rev-vdW-DF2 gives TaMoSe2Te2 (space group P-6m2) (+1.2% uniaxial strain parallel to [1-100]) an a-axis lattice constant of 3.514 Å, a lattice constant c of 13.40 Å, a mass density of 8.056 g/cc, a mean distance to the closest neighbouring atom of 2.669 Å, a minimum first-shell distance around Mo of 2.724 Å and a longest Mo–neighbour distance in the first coordination sphere of 2.732 Å.

PBE gives NdCr4C4 (space group P42/nmc) an a-axis lattice constant of 4.963 Å and a lattice constant c of 7.370 Å.

PBE+D3(BJ) gives Ga4Se3S (space group P3m1) (under biaxial strain of -2% in the (0001) plane) an a-axis lattice constant of 3.663 Å, a lattice constant c of 15.93 Å, a mass density of 4.916 g/cc, a mean distance to the closest neighbouring atom of 2.430 Å, a minimum first-shell distance around Ga of 2.372 Å and a longest Ga–neighbour distance in the first coordination sphere of 2.453 Å.

Experimentally, NiSi (Pnma) has a = 5.175, b = 3.332, c = 5.609 Å (diffraction, on the paper's own axes). Experimentally, unstrained NiSi (B31 (MnP type), Pnma) has a density of 5.86 g/cm³. PBEsol gives MnP-type NiSi (space group Pnma) (under biaxial strain of -2.4% in the (001) plane) an a-axis lattice constant of 4.996 Å, a length of lattice vector b of 3.270 Å, a lattice constant c of 5.662 Å, a mass density of 6.232 g/cc, a mean distance to the closest neighbouring atom of 2.248 Å and a minimum first-shell distance around Ni of 2.248 Å.

PBE+D3(BJ) predicts that In4Te2SeS (space group P3m1) has an a-axis lattice constant of 4.143 Å, a lattice constant c of 17.00 Å, a mass density of 5.425 g/cc, a mean distance to the closest neighbouring atom of 2.727 Å, a minimum first-shell distance around S of 2.606 Å and a longest S–neighbour distance in the first coordination sphere of 2.606 Å.

PBE predicts that Ga5Al3N8 (space group Cm) has an a-axis lattice constant of 11.02 Å, a length of lattice vector b of 6.368 Å, a lattice constant c of 5.168 Å, a mass density of 4.960 g/cc, a mean distance to the closest neighbouring atom of 1.921 Å and a conventional-cell β of 90.04 degrees.

PBE predicts that VFeCoGe (space group F-43m) has an a-axis lattice constant of 5.744 Å, a mass density of 8.352 g/cc and a mean distance to the closest neighbouring atom of 2.487 Å.

PBE+U gives In6VGe2O9 (space group I4/mmm) an a-axis lattice constant of 7.397 Å and a lattice constant c of 10.43 Å.

PBE gives SmCr4Cd8 (space group I4/mmm) an a-axis lattice constant of 10.11 Å and a lattice constant c of 5.281 Å.

Measurements on CeRu4P12 (filled skutterudite, Im-3) at ambient pressure find a = 8.038 Å. LDA gives skutterudite CeRu4P12 (P = 6 GPa) an a-axis lattice constant of 7.890 Å, a mass density of 6.194 g/cc, a mean distance to the closest neighbouring atom of 2.326 Å, a minimum first-shell distance around Ru of 2.297 Å, a longest Ru–neighbour distance in the first coordination sphere of 2.297 Å and a ΔV/V of -2.948 %.

r2SCAN predicts that In4P2AsSb (space group Pmm2) has an a-axis lattice constant of 4.327 Å, a length of lattice vector b of 4.328 Å, a lattice constant c of 12.23 Å, a mass density of 5.206 g/cc and a mean distance to the closest neighbouring atom of 2.627 Å.

LDA predicts that PtAuNi2Si2 (space group P3m1) (under biaxial strain of -1% in the (0001) plane) has an a-axis lattice constant of 3.797 Å, a lattice constant c of 6.438 Å, a mass density of 11.69 g/cc, a mean distance to the closest neighbouring atom of 2.300 Å, a minimum first-shell distance around Ni of 2.176 Å and a longest Ni–neighbour distance in the first coordination sphere of 2.904 Å.

In experiments on Se (P3221), a = 4.36, c = 4.96 Å (γ). PBE gives trigonal Se (space group P3221) (remark: doubtful) an a-axis lattice constant of 4.485 Å.

Measurements on NiO (R-3m) find a = 4.18 Å (NaCl type, rhombohedrally distorted) and a density of 6.79 g/cm³ (trigonal, 296 K, X-ray density). PBE predicts that NiO (space group R-3m) has an a-axis lattice constant of 2.970 Å, a lattice constant c of 7.229 Å, a mass density of 6.738 g/cc and a mean distance to the closest neighbouring atom of 2.096 Å.

r2SCAN gives ZrSi2O6 (space group C222) (P = 1.5 GPa) an a-axis lattice constant of 5.143 Å, a length of lattice vector b of 9.841 Å, a lattice constant c of 5.973 Å, a mass density of 2.674 g/cc and a mean distance to the closest neighbouring atom of 1.647 Å.

PBE predicts that SrCaNCl (space group R3m) (under biaxial strain of +3.6% in the (0001) plane) has an a-axis lattice constant of 3.920 Å, a lattice constant c of 20.27 Å, a mass density of 3.272 g/cc, a mean distance to the closest neighbouring atom of 2.696 Å, a minimum first-shell distance around N of 2.554 Å and a longest N–neighbour distance in the first coordination sphere of 2.634 Å.